Simulation summary

crystal; space group; case; method; result; experiment
TiMoGeC3; #156; (0001) in-plane biaxial strain of -1.6%; DFT-HSE06; "N(E) within ~0.4 eV of E_F 0.107 states/eV per atom; energy relative to the unstrained structure 8.449 meV atom⁻¹; mean in-plane stress (negative in compression) -6.801 GPa"; -
Ba3Pd3Zn3CdSi2; Cm; -; rev-vdW-DF2; N(E) within ~0.4 eV of E_F 0.573 states/eV per atom; -
CdPbGeO4; #26; +1.6% (100) biaxial strain, out-of-plane dimension fixed; AM05; N(E) within ~0.4 eV of E_F 0.134 states/eV per atom; -
L12 Ni3Ge; -; -; r2SCAN+rVV10; N(E) within ~0.4 eV of E_F 0.631 states/eV per atom; -
BaPdSiGe2; Fmm2; -; vdW-DF3-opt1; N(E) within ~0.4 eV of E_F 0.361 states/eV per atom; -
Y3LuB4; #8; -; PBEsol+SOC; N(E) within ~0.4 eV of E_F 0.652 states/eV per atom; -
Sc6SbAs3Se2; #5; -; DFT-HSE06; N(E) within ~0.4 eV of E_F 0.287 states/eV per atom; -
Ti2TaMoNb2C6; #5; -; DFT-PBEsol; N(E) within ~0.4 eV of E_F 0.342 states/eV per atom; -
ZrVGe; #129; -; DFT-r2SCAN; "N(E) within ~0.4 eV of E_F 0.466 states/eV per atom; highest Γ-point phonon frequency of the simulation cell 317.5 cm-1"; -
Zr5NbN6; #187; -; DFT-HSE06; N(E) within ~0.4 eV of E_F 0.238 states/eV per atom; -
Zr2Ta2SiGe; #74; +2% (001) biaxial strain, out-of-plane dimension fixed; r2SCAN+SOC; "N(E) within ~0.4 eV of E_F 0.439 states/eV per atom; energy relative to the unstrained structure 17.69 meV atom⁻¹; mean in-plane stress (negative in compression) 7.286 GPa"; -
RuPt; Pmma; -; DFT-HSE06; N(E) within ~0.4 eV of E_F 1.063 states/eV per atom; -
Ba2GaTe4; #11; -; DFT-HSE06; N(E) within ~0.4 eV of E_F 0.062 states/eV per atom; -
BePbSb2; #122; -; vdW-DF3-opt1; N(E) within ~0.4 eV of E_F 0.182 states/eV per atom; -
Fe8B3C; #89; -; DFT (LDA); "N(E) within ~0.4 eV of E_F 0.882 states/eV per atom; spin polarization P close to the Fermi level -16.92 %; highest spin magnetic moment among all atomic sites 1.795 μ_B"; -
TaGe2; I4/mcm; -; TPSS; N(E) within ~0.4 eV of E_F 0.581 states/eV per atom; -
WMnCoGa; #139; -; DFT-PBEsol; "N(E) within ~0.4 eV of E_F 0.819 states/eV per atom; G_Hill 94.19 GPa; polycrystalline Young's modulus (Hill) 250.7 GPa; highest Γ-point phonon frequency of the simulation cell 292.7 cm-1; ν_VRH 0.331; isotropic aggregate V_P 5.479 km/s"; -
Pd4Al7In; #215; -; DFT (LDA); "N(E) within ~0.4 eV of E_F 0.394 states/eV per atom; ΔH_mix relative to PdAl2 (Fm-3m) and PdIn2 (Fm-3m) 17.92 meV atom⁻¹"; -
Zr2Pt2S2Te3Se3; Cm; -; DFT-r2SCAN; N(E) within ~0.4 eV of E_F 0.196 states/eV per atom; -
η-trimanganese dinitride; #139; -2.4% uniaxial strain parallel to [001]; DFT-r2SCAN; "N(E) within ~0.4 eV of E_F 0.309 states/eV per atom; highest Γ-point phonon frequency of the simulation cell 697.8 cm-1; highest spin magnetic moment among all atomic sites 3.493 μ_B"; unstrained Mn3N2 (I4/mmm): ordered moment 3.4 μB (for Mn, 11 K, neutron powder diffraction)
CoNiCu10; #12; -; mBEEF; "N(E) within ~0.4 eV of E_F 0.393 states/eV per atom; spin polarization P close to the Fermi level -9.07 %; highest spin magnetic moment among all atomic sites 1.876 μ_B"; -
Mn2Fe2HfZrSi4; #21; -; r2SCAN+rVV10; "N(E) within ~0.4 eV of E_F 0.421 states/eV per atom; spin polarization P close to the Fermi level 16.89 %; highest spin magnetic moment among all atomic sites 2.780 μ_B"; -
PtSe; #131; -; DFT-PBEsol; "N(E) within ~0.4 eV of E_F 0.272 states/eV per atom; highest Γ-point phonon frequency of the simulation cell 284.7 cm-1"; -
Cu3C; #167; -; r2SCAN+rVV10; N(E) within ~0.4 eV of E_F 0.475 states/eV per atom; -